BeCd4Se2Te3 [Cm], (010) surface, 6.5 Å film by DFT (r2SCAN) => theoretical minimum direct band gap 2.044 eV
wurtzite InAs [P63mc], (10-10) surface, 11.3 Å film by DFT-PBE => theoretical minimum direct band gap 0.522 eV [expt.: InAs (wurtzite, P63mc): band gap = 0.48 eV (nanostructure, 10 K, polarized photocurrent spectroscopy)]
tetragonal bismuth tantalate [I41/amd], (110) face, 10.5 Å thick film by DFT-PBEsol => theoretical minimum direct band gap 3.109 eV [expt.: bulk BiTaO4 (P-1): band gap = 2.77 eV (powder, UV-visible diffuse reflectance)]
rhombohedral SnPbS2 [R-3m], (10-10) face, 4.8 Å thick film by LAK => theoretical minimum direct band gap 1.134 eV
tetragonal SrBaO2 [P4/mmm], (110) face, 8.2 Å thick film by DFT-PBE => theoretical minimum direct band gap 1.854 eV
A-type lutetium oxide [P-3m1], (0001) face, 11.4 Å thick film by HSE06@PBE => theoretical minimum direct band gap 5.682 eV [expt.: bulk Lu2O3 (cubic, Ia-3): band gap = 5.8 eV]
rhombohedral ZnK4PAs [R3m], (11-20) face, 11.3 Å thick film by MS2 => theoretical minimum direct band gap 0.828 eV
monoclinic CaBa2B2O6 [C2/m], (100) face, 12.6 Å thick film by HSE06@PBE => theoretical minimum direct band gap 4.489 eV
trigonal mercury telluride [P3221], (10-10) face, 11.0 Å thick film by HSE06@PBE => theoretical minimum direct band gap 1.427 eV [expt.: bulk HgTe (F-43m): band gap = 0.0 eV (300 K)]
cubic lead chloride [Fm-3m], (110) face, 7.3 Å thick film by hybrid DFT (HSE06) => theoretical minimum direct band gap 4.237 eV [expt.: bulk PbCl2 (orthorhombic, Pnma): band gap = 4.88 eV (298 K)]
1T-tin diselenide [P-3m1], 2D sheet, N = 2 layers by HSE06@PBE => theoretical minimum direct band gap 1.560 eV [expt.: bulk SnSe2 (CdI2 type, P-3m1): smallest direct gap = 1.62 eV (single crystal, 300 K, forbidden direct transitions, optical absorption edge)]
tetragonal InScN2 [P4/mmm] by revPBE => theoretical minimum direct band gap 0.911 eV